Calculated properties

Compound & Space group & Case & experimental value & Functional & Remark & Result \\
\hline
Zr3S3Se2Te & Cm & +1.5% biaxial strain in the (001) plane, other dimensions held & - & r2SCAN+D3(BJ)-ATM & - & strain energy E_s 4.816 meV per atom; mean in-plane stress (negative in compression) 1.981 GPa \\
ZnHgS₂ & Pmn2₁, orthorhombic & - & - & M06-2X & - & calculated VBM–CBM gap 3.93 eV \\
Sr2Rh2GeSi & P4mm & - & - & DFT (PBEsol) & - & basal-plane ρλ 22.83 10⁻¹⁶ Ω m²; ρλ figure of merit for c-axis transport 15.05 10⁻¹⁶ Ω m²; ν_VRH 0.174; longitudinal sound velocity v_l (polycrystalline) 3.733 km s⁻¹; v_t (polycrystal) 2.344 km s⁻¹; Debye temperature from elastic constants 268.1 K \\
RbAgH₂Br₄ & I222, orthorhombic & - & - & PBEsol+D3 & - & calculated minimum direct energy gap 3.104 eV \\
Cs₂ThBr₂I₄ & C2/m, monoclinic & - & - & r2SCAN+D3(BJ)-ATM+SOC & - & cell volume per atom 45.0 Å^3/atom \\
BiTaO₄ & I4₁/a, tetragonal & - & BiTaO4 (Pnna): volume 13.72 Å³/atom (diffraction) & PET-MAD-S 1.6 (machine-learned potential) & - & cell volume per atom 13.2 Å^3/atom \\
HfZrS₄ & P2/m, monoclinic & -2% [010] uniaxial strain & - & HSE06+D3 & without LO-TO splitting & highest optical phonon frequency at Γ 360 cm^-1 \\
TaZr₃ & Pmm2, orthorhombic & - & - & PET-OMAD-S (machine-learned potential) & - & ΔE_f 0.12 eV atom⁻¹ \\
3R-TaSe₂ & - & - & band gap 0 eV (a metal, no gap) & r2SCAN+rVV10 & - & calculated VBM–CBM gap 0.00 eV \\
ScNi₄Au & F4̄3m, cubic & +2.4% [111] uniaxial strain & - & DFT (PBEsol) & - & lowest zone-centre optic mode frequency (negative when imaginary) 109.3 cm^-1 \\
Hf₂ZnIn & P4/mmm, tetragonal & - & - & hybrid DFT (HSE06) & - & N(E) within ~0.4 eV of E_F 0.651 states/eV per atom; maximum zone-centre phonon frequency ω_max of the modelled cell 175.6 cm^-1 \\
In₄GaP₄As & I4̄m2, tetragonal & 1 GPa & - & PET-OMat-S (machine-learned potential) & - & lowest zone-centre optic mode frequency (negative when imaginary) 47.07 cm^-1 \\